DFT results

Compound & Symmetry & Case & Theory & Remark & Result & lab value \\
\hline
(0001) rhombohedral dysprosium oxyfluoride surface & - & - & r²SCAN & 4f levels left out & ionization energy 6.72 eV & - \\
Ca3AuN & Pm-3m & - & r²SCAN & - & depth of absorption at 30.4 nm by TDDFT 16.2 nm; depth of absorption at 58.4 nm by TDDFT 29.6 nm; reflectance at 30.4 nm by TDDFT 2.08 %; reflectance at 58.4 nm by TDDFT 0.60 % & - \\
(101) tau-manganese aluminum surface & - & - & r²SCAN & - & surface energy 1.61 J/m2 & - \\
Mg4Sb2O9 & P-3c1, #165 & - & Boltzmann equation in the hybrid HSE06 & - & share of the lattice thermal conductivity that is tunnelling between modes at 300 K by the Boltzmann equation in HSE06 4.88 %; ratio of the best direction's lattice thermal conductivity to the worst's at 300 K by the Boltzmann equation in HSE06 1.06; lattice thermal conductivity in its worst direction at 300 K by the Boltzmann equation in HSE06 9.76 W/(m K); mean width of the phonons, as a share of their frequency, in HSE06 at 300 K 1.2 %; mean lattice thermal conductivity in HSE06 at 300 K 9.95 W/(m K) & - \\
Bi3InSe6 & R3m, #160 & - & rev-vdW-DF2 & - & net moment 0.00 μB/atom & - \\
beta-GaS & P63/mmc & - & AMSET without the carriers' screening of phonons (r2SCAN's bands fitted to HSE06's, with spin-orbit coupling) & - & share of polar phonons in the pure crystal's scattering of holes at 300 K 80 %; ratio of the best axis's peak power factor with holes at 300 K by AMSET to the worst axis's at that doping 6.1; peak power factor with holes at 300 K by AMSET along the best axis 10.9 μW/(cm K²); conductivity with 10¹⁹ holes per cm³ at 300 K by AMSET 55 S/cm; mobility with 10¹⁹ holes per cm³ at 300 K by AMSET 34 cm²/(V s) & - \\
(051) Cu2CdIn2Se5 surface & C222_1, #20 & - & r²SCAN & - & surface energy 0.43 J/m2 & - \\
Li2Mg3Ti6O16 & P2_1, #4 & - & an optimally tuned hybrid (PBE-based) & - & calculated excess of the least direct gap over the band gap, by the optimally tuned hybrid 0.05 eV; tuned share of exact exchange at short range 21.9 %; spread of the Wannier function that it's tuned on 1.08 Å² & - \\
LiGdTe2 & P3m1, #156 & - & r²SCAN & the magnetic order is undecided & net moment 1.75 μB/atom & - \\
(001) PdTe5 surface & P2/m, #10 & - & r²SCAN & - & surface energy 0.11 J/m2 & - \\
Ba2NdSbO6 & R-3 & - & HSE & 4f moments left out & net moment 0.00 μB/atom & - \\
ZnBe2S3 & Fdd2 & - & r2SCAN's bands fitted to HSE06's (with spin-orbit coupling) & - & band gap of the bands used, in HSE06 with spin-orbit coupling 4.05 eV & - \\
Al2GeSe & I-42d, #122 & - & r²SCAN & - & bulk modulus 63 GPa & - \\
Cs2Sn2O3 & Pnma, #62 & - & r2SCAN+rVV10 & - & volume 26.2 Å³/atom & volume = 26.63 Å³/atom (diffraction) \\
Ba2GeP2 & P2_1/c, #14 & - & r²SCAN & - & energy of formation -1.05 eV/atom & - \\
CaPdAl3 & I4mm & - & r²SCAN & - & volume 19.6 Å³/atom & - \\
HfZr4O & C2/c & (31-1) surface & r²SCAN & - & surface energy 2.01 J/m2 & - \\
(310) β-tungsten surface & - & - & r²SCAN & - & work function 4.50 eV & W (Im-3m): work function = 4.5 eV ((310) face, cold field emitter) \\
Ca5Au2N4 & P4/ncc, #130 & - & HSE & - & calculated least direct gap 1.16 eV & - \\
AgMg2AlTe4 & I-42m, #121 & - & PBEsol, with HSE06's band energies & - & acoustic phonons' share of the electrons' resistance, to the nearest 5% 5 %; momentum relaxation time of electrons 65 fs; electron mobility from full matrix elements, along the best axis 640 cm²/(V s); size of the Seebeck coefficient with 10¹⁸ electrons per cm³, by that model 240 μV/K; electrons' density-of-states mass on HSE06's bands 0.17 mₑ; electron mobility in the basal plane, where the crystal is tetragonal, trigonal or hexagonal 640 cm²/(V s) & - \\
TcCo2In4 & P4/mmm, #123 & - & r2SCAN+DMFT at 600 K with a fixed double counting & - & resistivity's change with a tenth of the assumed scattering rate 78 % & - \\
Hf2CuAl3 & R-3m & - & r²SCAN & - & shear modulus 97 GPa; Young's modulus 234 GPa & - \\
ScInO3 & P6_3cm, #185 & temperature: 300 & HSE & - & lattice thermal conductivity along c at 300 K by the Boltzmann equation in HSE06 3.39 W/(m K) & - \\
UOsGa3 & Pm-3m, #221 & - & r²SCAN & - & density 12.08 g/cm³; energy above competing phases -53 meV/atom; cohesive energy 4.85 eV/atom; states at Fermi level 0.31 per eV per atom & - \\
Cd(NH2)I & Pmma & - & BSE on r2SCAN & - & linear dichroism of the N K edge 6.53 Mb; depth of the N K edge's first peak under the conduction band by the Bethe-Salpeter equation 0.5 eV & - \\
Na2CoGeO4 & Pmn2_1, #31 & - & r2SCAN+U & - & net moment 0.00 μB/atom & - \\
Mg3MnTe4 & P-4m2 & temperature: 300, grain: 50, mass of: Mg, mass: 112.4 & Boltzmann equation in r2SCAN, with Mg's mass set to 112.4 & - & mean width of the phonons, as a share of their frequency, at 300 K by the Boltzmann equation in r2SCAN, with one element's mass changed 1.20 %; share of the lattice thermal conductivity that is tunnelling between modes at 300 K by the Boltzmann equation in r2SCAN, with one element's mass changed 1.07 %; share of the heat-carrying phonons' scattering that is by four-phonon collisions at 300 K by the Boltzmann equation in r2SCAN, with one element's mass changed 17.9 %; free path beyond which half of the heat is carried at 300 K by the Boltzmann equation in r2SCAN, with one element's mass changed 166.2 nm & - \\
Fe6Ga5 & C2/m, #12 & - & r²SCAN & - & density 7.84 g/cm³; energy above competing phases 11 meV/atom; cohesive energy 3.94 eV/atom; states at Fermi level 0.41 per eV per atom & - \\
Zr3Ag4Zn2 & Cccm, #66 & - & r2SCAN+rVV10 & - & bulk modulus 119 GPa & - \\
zinc-blende AlP & F-43m & - & HSE & - & calculated least direct gap 4.16 eV & smallest direct gap = 3.63 eV (zincblende, 4 K, optical) \\
ordered Mg0.75Zn0.25O & Pm-3m, #221 & temperature: 300 & Boltzmann equation in the hybrid HSE06 & - & mean lattice thermal conductivity at 300 K by the Boltzmann equation in HSE06 22.16 W/(m K); lattice thermal conductivity in its worst direction at 300 K by the Boltzmann equation in HSE06 22.16 W/(m K); ratio of the best direction's lattice thermal conductivity to the worst's at 300 K by the Boltzmann equation in HSE06 1.00; mean width of the phonons, as a share of their frequency, at 300 K by the Boltzmann equation in HSE06 1.61 %; share of the lattice thermal conductivity that is tunnelling between modes at 300 K by the Boltzmann equation in HSE06 2.93 % & - \\
Li2BaGeSe4 & I-42m, #121 & - & r²SCAN & - & calculated band gap 1.77 eV & band gap = 2.4 eV (powder) \\